First-principles data

SnCa4As4 (P-42_1c, #114) / r²SCAN / theoretical density: 3.83 g/cm^3 / decomposition energy (negative if stable): 57 meV/atom / energy of cohesion: 3.65 eV atom⁻¹
ReZn2As3O13 (P-3, #147) / r2SCAN+rVV10 / theoretical density: 5.95 g/cm^3 / decomposition energy (negative if stable): 12 meV/atom / energy of cohesion: 4.58 eV atom⁻¹
(10-11)-oriented Zn3LaN3 surface (P6_3/mmc, #194) / r²SCAN (remark: perhaps lowered by a distortion) / surface energy γ: 1.12 J/m²
MgHgTe2 (P-4m2) / G0W0 with the Wannier-Mott model (from r2SCAN) (remark: with the binding by the Wannier-Mott model) / calculated G0W0+BSE optical gap: 1.68 eV / energy of the lowest-lying direct excitonic state at the G₀W₀+BSE level: 1.68 eV
magnesium antimonide (P31m, #157) / GGA-PBEsol / bulk elastic modulus: 19 GPa; vs measured: Mg3Sb2 (P-3m1): bulk modulus = 36.4 GPa (resonant ultrasound spectroscopy)
Pd16Hf5ScSi7 (I4mm, #107) / r²SCAN / bulk elastic modulus: 190 GPa
Sc2Co3Ga (P63/mmc), (20-23) surface / r²SCAN / surface energy γ: 1.92 J/m²
Li6Ba8Mg2NF23 (Imm2) / r²SCAN / magnetic moment per atom: 0.00 Bohr magnetons per atom